Task: estimate the HSE result for orthorhombic Sc2Ni4SiGeC2 in Amm2.
Answer: cell volume per atom 12.4 Å³/atom

Q: What does evGW0@PBEsol give for monoclinic Tl5Br4I in C2/m?
A: The calculated band gap is 3.22 eV.

Q: What does HISS give for monoclinic Rb4IrS4 in C2/m (remark: not the ground state; doubtful)?
A: The calculated band gap is 1.21 eV.

Task: estimate the HSE result for cubic HfNi4Li in F-43m.
Answer: cell volume per atom 12.5 Å³/atom

Q: What does r²SCAN give for hexagonal Mg3Y3PtCu2 in P-62m (pressurized to 2 GPa)?
A: The ΔV/V0 is -2.689 %.

Q: What does r²SCAN give for orthorhombic Fe2CoPt2Ni3 in Pmmm?
A: The average DOS within approximately ±0.2 eV of the Fermi level is 0.413 states/eV per atom, the spin polarisation near the Fermi level is -28.49 % and the maximum site-projected spin moment is 3.264 μ_B.

Q: What does r²SCAN give for tetragonal Rb2NiF5 in P4/mmm (treated as non-magnetic)?
A: The a-axis length is 6.000 Å, the c-axis lattice parameter is 3.962 Å, the crystallographic density Dx is 3.779 g cm⁻³ and the average nearest-neighbor distance is 2.113 Å.

Task: estimate the GGA-PBEsol result for Ti2PtNiSi2 in R3m.
Answer: k (193 nm) 2.518

Task: estimate the HSE result for tetragonal La2Ni4P3 in I-4m2.
Answer: average DOS within approximately ±0.2 eV of the Fermi level 0.198 states/eV per atom, G_VRH 68.34 GPa, polycrystalline Young's modulus (Hill) 175.4 GPa, elastic tensor component C11 240.3 GPa, elastic tensor component C12 80.67 GPa and elastic tensor component C13 85.19 GPa

Q: What does HSE give for Mg2HgCdTe4 in P3m1?
A: The crystallographic density Dx is 5.238 g cm⁻³, the average nearest-neighbor distance is 2.812 Å, the a-axis length is 4.610 Å, the c-axis lattice parameter is 15.02 Å and the average nearest-neighbor distance at the 4-coordinate Cd site is 2.839 Å.

Q: What does r²SCAN+rVV10 give for C5FeTe5 in C2/c?
A: The avg. 1NN shell distance (Te site) is 1.908 Å.

Task: estimate the rVV10 result for tetragonal CBr4 in I-42m (pressurized to 3 GPa).
Answer: cell volume per atom 24.5 Å³/atom
As measured, CBr4 (C2/c) at ambient pressure has a volume of 31.88 Å³/atom (diffraction).

Q: What does HSE give for RbBiS2 in R3m (remark: doubtful)?
A: The harmonic mean of the directional hole effective masses is 1.923 mₑ.

Task: estimate the GAM result for tetragonal CrMn8 in I4/mmm (remark: doubtful: a missing or small moment may come from starting with too little spin, or none).
Answer: average DOS within approximately ±0.2 eV of the Fermi level 1.453 states/eV per atom

Q: What does r²SCAN+D3(BJ) give for triclinic C4H12P10S8 in P-1 (pressurized to 1 GPa) (remark: without LO-TO splitting)?
A: The highest-frequency Γ mode without LO–TO splitting is 2714 cm⁻¹.

Task: estimate the Stillinger-Weber (force field) result for rhombohedral Hg4ZnSeTe4 in R3m (remark: without LO-TO splitting).
Answer: highest-frequency Γ mode without LO–TO splitting 264 cm⁻¹